* NiFeErSi2 (space group #119): PBE density 7.575 g/cm³, mean distance to the nearest neighbour 2.434 Å, lattice constant a 3.883 Å, lattice constant c 9.825 Å, mean distance from the Fe site to its 4 nearest neighbours 2.289 Å
* SnGeSeTe (space group #38): SevenNet-l3i5 (machine-learned potential) lowest optical phonon at the zone centre (negative if imaginary) -87.13 cm⁻¹
* cobalt metal (space group #225): r2SCAN density of states within about 0.2 eV of the Fermi level 0.646 states/eV per atom, mean Fermi velocity 5.414 10⁵ m/s, spin polarisation near the Fermi level -61.06 %, shear modulus (Hill average) 110.8 GPa, Young's modulus (Hill average) 283.7 GPa, elastic constant C11 291.6 GPa; vs measured: Young's modulus = 199.7 GPa (β (fcc), 298 K), C11 = 225 GPa (298 K); Co (P63/mmc): shear modulus = 75 GPa
* Al4PtCoCu2 (space group #65): PBEsol volume 12.9 Å³ per atom
* VLiK2S4 (space group #70), (001)-plane biaxial strain: -2%: PBEsol hole mass (harmonic mean over directions) 1.606 m_e, energy relative to the unstrained cell 3.062 meV/atom, mean in-plane stress, positive in tension -0.849 GPa
* GaInO3 (space group #194): PBE density 6.429 g/cm³, mean distance to the nearest neighbour 2.017 Å, lattice constant a 3.369 Å, lattice constant c 12.22 Å, mean distance from the Ga site to its 5 nearest neighbours 1.963 Å; vs measured: a = 3.31, c = 12.039 Å (diffraction)
* MgSrSe2 (space group #166): PBEsol+D3 volume 24.5 Å³ per atom
* HfAu2 (space group I4/mmm), at 2 GPa: PBEsol density of states within about 0.2 eV of the Fermi level 0.471 states/eV per atom, mean Fermi velocity 3.078 10⁵ m/s
* TiNb3O8 (space group #10), -0.75% strain applied along the [001] axis: PBEsol density of states within about 0.4 eV of the Fermi level 0.473 states/eV per atom, energy relative to the unstrained cell 0.266 meV/atom, uniaxial stress, positive in tension -0.969 GPa
* Heusler MnNi2Sb (space group Fm-3m): MACE-MPA-0 (machine-learned potential) shear modulus (Hill average) 27.04 GPa, Young's modulus (Hill average) 75.94 GPa, elastic constant C11 140.6 GPa, elastic constant C12 128.1 GPa, elastic constant C44 63.38 GPa, Poisson's ratio (Hill average) 0.404
* Hf2PbSiO8 (space group #3), at the lattice parameters of SnHf2SiO8: MS2 (remark: doubtful) hole mass (harmonic mean over directions) 1.657 m_e
* ordered Sc0.5Al0.5N (space group #156): PET-OMAD-S (machine-learned potential) volume 12.3 Å³ per atom